First-principles data

Experiment gives CdGeAs2 (I-42d) a melting point of 668 °C (or peritectic or liquidus temperature).
Task: estimate the r²SCAN result for chalcopyrite cadmium germanium arsenide.
Answer: melting point 956.6 K

When KF (Fm-3m) is measured, the melting point is 856 °C.
Task: estimate the r²SCAN result for KF (space group Fm-3m).
Answer: melting point 1046 K

Measurements on LiI (Fm-3m) find a melting point of 742 K (evaluated literature value).
Task: estimate the r²SCAN result for lithium iodide (space group No. 225).
Answer: melting point 574.2 K

Experiment gives TlBiS2 (R-3m) at ambient pressure a melting point of 740 °C.
Q: What does r²SCAN give for thallium bismuth sulfide (space group No. 166) (at p = 2 GPa)?
A: The melting point is 1227 K.

Experimentally, Cu3Sn (Cmcm) has a melting point of 700 °C (approximate, after solid-state transition at 676 C).
Task: estimate the GGA-PBEsol result for Cu3Sn (space group No. 194).
Answer: melting point 889.6 K

Experimentally, AgInS2 (I-42d) has a melting point of 1150 K (chalcopyrite).
Task: estimate the r²SCAN result for chalcopyrite AIS (space group No. 122).
Answer: melting point 1204 K

When Li2O (antifluorite, Fm-3m) at ambient pressure is measured, the melting point is 1427 °C.
Task: estimate the r²SCAN result for Li2O (space group Fm-3m) (at 8 GPa).
Answer: melting point 1851 K

Measurements on CsBr (Pm-3m) find a melting point of 636 °C (approximate).
Q: What does r²SCAN give for CsCl-type cesium bromide (space group No. 221)?
A: The melting point is 744.2 K.